DFT results

When CsHoZnTe3 (Cmcm) is measured, a = 4.376, b = 16.721, c = 11.582 Å (153 K, diffraction, on the paper's own axes). With B3LYP, we obtain for orthorhombic CsHoZnTe3 (Cmcm) a lattice constant a of 4.513 Å, a lattice constant b of 17.586 Å and a lattice constant c of 11.913 Å. Calculations on 312 MAX phase Ti3GeC2 with OFR2 (remark: the same as without the splitting, since it is a metal in OFR2) yield a highest phonon at Γ with LO-TO splitting of 672 cm⁻¹. With DFT-LDA, we obtain for A15 V3Si (Pm-3n) a magnetic moment of 0.0 μB/atom. As measured, NaLiHSiB3O8 (P21/c) has a volume of 9.90 Å³/atom (298 K, diffraction). With B3LYP, we obtain for NaLiHSiB3O8 (P21/c) a volume of 10 Å³/atom. With HSE06+D3, we obtain for scheelite-type SrWO4 (remark: the highest polar mode's) a TO phonon at Γ of 825 cm⁻¹. With PET-OMATPES (a learned potential that was trained on r2SCAN), at its own relaxed structure and not DFT's, we obtain for Zr2Ag (I4/mmm) a formation energy of -0.1 eV/atom. Experiment gives SrFe2As2 (I4/mmm) an ordered moment of 1.01 μB (for Fe, in the slightly orthorhombic phase below 205 K, at 1.5 K, by neutron diffraction, on a powder). Calculations on tetragonal SrFe2As2 (I4/mmm) with rVV10 yield a spin moment of Fe of 1.80 μB. In the lab, TiOCl (Pmmn) shows a = 3.789 Å (orthorhombic layered, 293 K, powder x-ray diffraction, on the paper's own axes). With PBE+D3, we obtain for orthorhombic TiOCl (Pmmn) a lattice constant a of 3.224 Å, a lattice constant b of 3.983 Å and a lattice constant c of 7.473 Å. Calculations on BaAg2SnS4 (I222) with revPBE yield a formation energy of -0.7 eV/atom. With QSGW, we obtain for gamma-Ge3N4 (Fd-3m) (geometry: r2SCAN) a calculated band gap of 4.3 eV. When Ba2ZnWO6 (Fm-3m) is measured, the volume is 13.37 Å³/atom (diffraction). Calculations on cubic double perovskite Ba2ZnWO6 with LAK yield a volume of 14 Å³/atom. With DFT-LDA, we obtain for hexagonal Cr2GaC (P63/mmc) a magnetic moment of 0.0 μB/atom. In the lab, BaTiO3 (P4mm) shows a formation enthalpy of -1659.8 kJ/mol (298 K). Calculations on cubic BaTiO3 (Pm-3m) with HSEsol yield a formation energy of -3.3 eV/atom. With LC-ωPBE, we obtain for rock-salt VO (Fm-3m) (on the r2SCAN+U structure) a calculated band gap of 9.1 eV. With B3LYP, we obtain for Ba3Gd2P4S16 (Pbcn) (remark: in its own antiferromagnetic order) a magnetic moment of 0.0 μB/atom. Experimentally, Ga2Se3 (phase not stated) has a formation enthalpy of -406 kJ/mol (298 K, emf cell). With optB88-vdW, we obtain for beta-Ga2Se3 (Cc) a formation energy of -0.6 eV/atom. Calculations on monoclinic RbBa2P5O15 (Pc) (geometry: r2SCAN) with HSE06 hybrid DFT yield a calculated least direct gap of 7.18 eV. Experimentally, PbTe (Fm-3m) has a = 6.45 Å (286 K). Calculations on altaite (PbTe) with optB86b-vdW yield a lattice constant a of 6.505 Å. With CAM-B3LYP, we obtain for monoclinic Na2CdGe2Se6 (Cc) (r2SCAN+rVV10 optimized structure) a calculated least direct gap of 4.99 eV. With GGA-PBE, we obtain for monoclinic K3Cr2P3S12 (P21/c) (remark: it relaxed far from the starting structure) a formation energy of -0.7 eV/atom. Measurements on Ca4PrO(BO3)3 (Cm) find a volume of 13.05 Å³/atom (296 K, diffraction). With GGA-PBEsol, we obtain for monoclinic Ca4PrO(BO3)3 (Cm) a volume of 13 Å³/atom. Calculations on thiospinel CuV2S4 with r2SCANh yield a volume of 17 Å³/atom. Calculations on B2 ScAl (Pm-3m) with r2SCAN meta-GGA yield a volume of 19 Å³/atom. Experiment gives Cu2CoSnS4 (I-42m) a = 5.396, c = 10.789 Å (X-ray powder diffraction). With optB88-vdW, we obtain for stannite Cu2CoSnS4 a lattice constant a of 5.418 Å and a lattice constant c of 10.722 Å.